Calculated properties

- T′-phase CuLa<sub>2</sub>O<sub>4</sub>: WC density of states within about 0.2 eV of the Fermi level 0.141 states/eV per atom
- strontium lanthanum palladium antimonide (SrLaPd<sub>2</sub>Sb<sub>2</sub>) (P-3m1, trigonal): vdW-DF3-opt1 formation energy -1.0 eV/atom
- Sr-Zr-Co compound SrZrCo<sub>2</sub> (P4/mmm, tetragonal): HSE12s net magnetic moment 0.6 μB/atom
- ZnScInSSe3 (P1): PBEsol formation energy -0.9 eV/atom
- Ta-Au-Al compound Ta<sub>2</sub>AuAl (P4/mmm, tetragonal): HSEsol density of states within about 0.2 eV of the Fermi level 0.435 states/eV per atom, mean Fermi velocity 4.794 10⁵ m/s, shear modulus (Hill average) 84.61 GPa, Young's modulus (Hill average) 222.2 GPa, elastic constant C11 370.4 GPa, elastic constant C12 88.19 GPa
- palladium silver arsenide (Pd<sub>2</sub>AgAs) (Fm-3m, cubic): PBEsol lowest optical phonon at the zone centre (negative if imaginary) 105.2 cm⁻¹
- titanium cobalt germanide (TiCoGe) (P-62m, hexagonal), ε_[11-20] = -3.6%, uniaxial: PBEsol density of states within about 0.2 eV of the Fermi level 0.743 states/eV per atom, largest spin moment on one atom 0.000 μB, energy relative to the unstrained cell 12.18 meV/atom, uniaxial stress, positive in tension -8.440 GPa
- zirconium vanadium iodide (ZrVI<sub>6</sub>) (P-31m, trigonal), external pressure of 4 GPa: PBEsol0 (remark: not the ground state) largest spin moment on one atom 2.657 μB
- zirconium bismuth antimonide (Zr<sub>2</sub>BiSb) (R3m, rhombohedral), ε_[0001] = -1.5%, uniaxial: PBEsol theoretical band gap 0.0 eV
- titanium sulfide (TiS) (P6<sub>3</sub>/mmc, hexagonal), shear strain of +3% between the [11-20] and [1-100] directions: LDA (remark: without LO-TO splitting) highest zone-center phonon frequency 371 cm-1
- CaSeO<sub>4</sub> (I4<sub>1</sub>/amd, tetragonal): evGW@r2SCAN theoretical band gap 8.1 eV
- A15 V<sub>3</sub>Ge (Pm-3n, cubic), +2.4% uniaxial deformation along [110], cell otherwise fixed: HSE06 theoretical band gap 0.0 eV; vs measured: unstrained V3Ge (Pm-3n): band gap = 0 eV (a metal, no gap)